DFT results

## NiCo3Si8 in Cmmm
PBE results
cell volume per atom: 13.0 Å^3/atom

## orthorhombic SnSe in Pnma, applied [001]–[100] shear of +2.25%
HSE06 results
computed electronic band gap: 0.96 eV
measured: unstrained SnSe (orthorhombic GeS type, Pnma): band gap 0.9 eV

## monoclinic CoCu in C2/m
EAM (force field) results
Hill-averaged shear modulus G_H: 59.30 GPa
VRH Young's modulus: 154.8 GPa
ν_H: 0.305
v_L (polycrystal): 4.888 km s⁻¹
aggregate shear-wave velocity V_S: 2.588 km s⁻¹
Debye temperature Θ_D from the average sound velocity: 381.7 K

## monoclinic Sc4AlGaN6 in C2/m, +0.8% (001) biaxial strain
PBEsol results
cell volume per atom: 10.6 Å^3/atom